When Ti2PtLiIn2 in P-6m2 is calculated with rSCAN, the volume is 17 A^3/atom. When Hg5Se4Te in #166 is calculated with HSE06, the volume is 24 A^3/atom. We ran rev-vdW-DF2 on Mg2GaGe in #160 and found that its volume is 21 A^3/atom. We ran BEEF-vdW on AgMg2GaSe4 in I-42m and found that its volume is 27 A^3/atom. We ran PBEsol on NiZnHf in #107 and found that its volume is 15 A^3/atom. Measurements on unstrained Ta2SrBa3O9 (P63/mmc) find a volume of 16.34 Å³/atom (diffraction). When Ta2SrBa3O9 in #164 (under biaxial strain of -1.2% in the (10-10) plane) is calculated with TM, the volume is 15 A^3/atom. When HgCdS2 in #31 is calculated with PBEsol, the volume is 25 A^3/atom. When antiperovskite InLa3O is calculated with PBEsol, the volume is 25 A^3/atom.